Formula; Symmetry; System; expt.; Theory; Remark; Formation energy [eV atom⁻¹]
Br4Sb; Cmmm, no. 65; -; -; PBEsol+D3(BJ); doubtful: it includes the strain energy of another functional's geometry; -0.74
HfMoSe2Te2; P2/m; -; -; rVV10; -; -0.57
Li2Na4O5V; Cmcm, no. 63; -; -; PBE+U; -; -1.94
ScAlO3; R-3c; -; -; PBE; -; -3.18
MoTe4Ti; P-3m1, no. 164; -; -; revTPSS; doubtful: it includes the strain energy of another functional's geometry; -0.45
Si7Sn5; Cm, no. 8; -; -; PBE; doubtful: it includes the strain energy of another functional's geometry; 0.16
anhydrous lithium hydroxide; P4/nmm, no. 129; -; formation enthalpy -487.23 kJ/mol (298 K); PBE+D3(BJ); -; -1.61
PtCu3; P4/mmm; -; PtCu3 (Pm-3m): formation enthalpy -0.1119 eV/atom (powder, direct synthesis calorimetry); PET-OMat-S (machine-learned potential); -; -0.09
As4CsNi4Y; C2/m, no. 12; -; -; PBE; -; -0.49
Cl3PSr3; Pm-3m, no. 221; -; -; PET-OMat-S (machine-learned potential); -; -2.16
SnTiMoSe6; P3m1; -; -; rev-vdW-DF2; -; -0.57
AsAu3S3; R3c, no. 161; -; -; r2SCAN; doubtful: it includes the strain energy of another functional's geometry; -0.10
GeSiV2Zr2; P4mm, no. 99; -; -; PET-OMat-S (machine-learned potential); -; -0.72
NbTa3O8; Immm; -; -; LAK; doubtful: it includes the strain energy of another functional's geometry; -2.88
GeSiTiW; Pmm2, no. 25; -; -; PBEsol; -; -0.28
CGe2Si2Sn; P3m1, no. 156; -; -; r2SCAN; -; 0.56
B2GaN2P; P3m1, no. 156; -; -; r2SCAN+D3(BJ); -; -0.68
LaLuNi2O6; Imm2; spins ferromagnetic; -; PBE; doubtful; -2.11
HgLi3; I4/mmm, no. 139; -; -; vdW-DF-cx; -; -0.33
AlCoNi; P3m1, no. 156; -; -; PBE; doubtful: it includes the strain energy of another functional's geometry; -0.12
AsGa2Sb; P3m1, no. 156; -; -; PBE; -; -0.22
full-Heusler MnNi2Sn; -; -; formation enthalpy -119 kJ/mol (give or take 0.03, by high-temperature direct reaction calorimetry); PBEsol; -; -0.17
scandium orthotantalate; Cmmm, no. 65; -; -; PBE; -; -3.20
CGePb2; P3m1, no. 156; -; -; SCAN; -; 1.00